Formula	Space group	Theory	Atomic volume [Å^3/atom]	measured
Ir1 Ti1	P4/mmm	DFT-r2SCAN	15	volume 15.21 Å³/atom (diffraction)
Mg3N6Te2	R-3	r2SCAN+rVV10	12	-
YNi3B2	P6/mmm	DFT-r2SCAN	11	-
Np2Te3	Pnma	r2SCAN+rVV10	32	-